Computed values

RPBE run on LaOBiS2, isolated sheet finished: ionization energy = 5.21 eV
DFT (LDA) run on SnBiSbS4, isolated sheet (remark: doubtful) finished: ionization energy = 5.98 eV
revPBE run on cubic KBiTi2O6 (Fm-3m), at 8 gigapascals finished: calculated minimum direct band gap = 1.832 eV [experimental value: K0.5Bi0.5TiO3 (alloy, P4mm) at ambient pressure: optical gap = 3.01 eV (ceramic, direct, UV-visible)]
PET-MAD-S 1.6 (machine-learned potential) run on orthorhombic HfO2 (Pca2_1), +1% strain applied along the [100] axis finished: average volume per atom = 11.2 Å³ per atom [experimental value: unstrained HfO2 (P21/c): volume = 11.53 Å³/atom (diffraction)]
PBEsol+D3 run on monoclinic NaLiP2Se4 (Cm), at the lattice parameters of NaLiAs2Se4 finished: calculated E_gap = 0.34 eV
DFT-PBE run on trigonal CSiO4 (P-3m1) finished: formation energy from the elements = -1.31 eV atom⁻¹
PBE+D3(BJ) run on In4Se3S (P3m1) finished: formation energy from the elements = -0.51 eV atom⁻¹
PET-OMat-S (machine-learned potential) run on GeNbCSn (Pmm2) (remark: doubtful: it relaxed to a cell whose proportions differ from the given one's by over 8%) finished: formation energy from the elements = 0.49 eV atom⁻¹
DFT-PBEsol run on SnGe7 (P3m1), -1.5% biaxial strain in the (0001) plane (remark: doubtful) finished: energy relative to the unstrained structure = 5.567 meV/atom
PET-OMat-S (machine-learned potential) run on rhombohedral HfZrC2 (R-3m) finished: average volume per atom = 12.8 Å³ per atom
DFT-PBEsol run on trigonal Si2GeSn (P3m1), biaxially strained by -1.2% in the (10-10) plane finished: electronic density of states near the Fermi level (within about 0.2 eV) = 0.041 states/eV per atom
rev-vdW-DF2 run on GeBi3SbTe7 (P3m1) finished: formation energy from the elements = -0.18 eV atom⁻¹
DFT-PBEsol run on monoclinic Co2Ni2PtSi3 (Pm) finished: magnetization M = 0.15 Bohr magnetons per atom
GW (G₀W₀@PBE) run on cubic BaTiO3 (Pm-3m), biaxially strained by +3% in the (001) plane finished: calculated minimum direct band gap = 2.949 eV [experimental value: unstrained BaTiO3 (Pm-3m): band gap = 3.41 eV (thermal gap from high-temperature equilibrium conductivity (above 600 C), conductivity minimum vs PO2)]
SevenNet-0 (machine-learned potential) run on Sr2FeTaO6 (P4/mmm), -0.8% uniaxial strain along [100] finished: average volume per atom = 13.0 Å³ per atom [experimental value: unstrained Sr2FeTaO6 (P21/c): volume = 12.57 Å³/atom (diffraction)]
DFT-PBE run on orthorhombic Hf2TiWSi8 (C222), shear strain of +1.12% between the [001] and [100] directions finished: electronic density of states near the Fermi level (within about 0.4 eV) = 0.305 states/eV per atom, energy relative to the unstrained structure = 0.641 meV/atom, stress in shear = 1.245 GPa